Simulation summary

Q: What does PET-OMAD-S (machine-learned potential) give for CuAu-ordered In0.5Ga0.5P [P-4m2, #115]?
A: The volume per atom is 22.7 Å³/atom.

Q: What does MACE-MPA-0 (machine-learned potential) give for tetragonal CuZn2GaTe4 [I-42m, #121] (-0.8% biaxial strain parallel to (100)) (remark: without LO-TO splitting)?
A: The maximum zone-center phonon frequency (no LO-TO splitting) is 188 cm⁻¹.

Task: estimate the DFT-PBEsol result for trigonal K2CuIrH6 [P-3m1, #164].
Answer: formation energy per atom -0.32 eV/atom

Task: estimate the LAK result for rhombohedral InGeSb2 [R-3m, #166].
Answer: N(E) within ~0.2 eV of EF 0.531 states/eV per atom and average vF 9.368 10⁵ m/s

Q: What does WC give for tetragonal SiC [P42/mnm, #136] (+0.8% biaxial strain parallel to (001))?
A: The volume per atom is 11.0 Å³/atom.
Measurements on unstrained SiC (R3m) find a volume of 10.35 Å³/atom (diffraction).

Task: estimate the DFT-HSE06 result for CdHgS2 [P-4m2] (at 8 GPa).
Answer: length of lattice vector a 4.040 angstrom, c-axis length 11.35 angstrom, mass per unit volume 6.763 g/cm3, average nearest-neighbour interatomic distance 2.466 angstrom, shortest Cd–neighbor distance in the first coordination shell 2.459 angstrom and first-shell Cd bond distance (max.) 2.461 angstrom

Q: What does DFT (LDA) give for AuCu4Sb [F-43m]?
A: The volume per atom is 13.6 Å³/atom.

Task: estimate the DFT-r2SCAN result for trigonal W3NbSi2C6 [P3m1, #156].
Answer: min. optical phonon freq. at Γ (imag. as negative) 43.87 cm⁻¹

Task: estimate the DFT-HSE06 result for tetragonal NaBaSF [P4/nmm, #129].
Answer: calculated direct band gap 4.352 eV

Task: estimate the DFT-PBEsol result for orthorhombic LiBaN [Pnma, #62] (remark: doubtful: two programs disagree under PBEsol).
Answer: volume per atom 18.0 Å³/atom

Q: What does DFT-r2SCAN give for monoclinic ordered In0.5Al0.5S [C2/c, #15] (using the InAlSe2 cell parameters)?
A: The min. optical phonon freq. at Γ (imag. as negative) is 25.85 cm⁻¹.

Task: estimate the DFT-PBEsol result for orthorhombic TaMo5 [Cmmm, #65] (ε_biax = +2% in the (001) plane, all other strains zero).
Answer: N(E) within ~0.2 eV of EF 0.520 states/eV per atom, strain energy 22.90 meV/atom and average of the two in-plane principal stresses (tension taken as positive) 11.07 GPa

Q: What does DFT-PBEsol give for Cs2SrI3Cl [Immm] (remark: without LO-TO splitting)?
A: The maximum zone-center phonon frequency (no LO-TO splitting) is 246 cm⁻¹.

Task: estimate the DFT-PBEsol result for LaRuAs2 [R-3m].
Answer: θD^el 327.2 K

Q: What does HISS+SOC give for monoclinic LaSe2Cl2 [C2/m, #12]?
A: The calculated energy band gap is 0.96 eV.

Task: estimate the WC result for cubic Cu6MgAl [Fm-3m, #225].
Answer: N(E) within ~0.2 eV of EF 0.300 states/eV per atom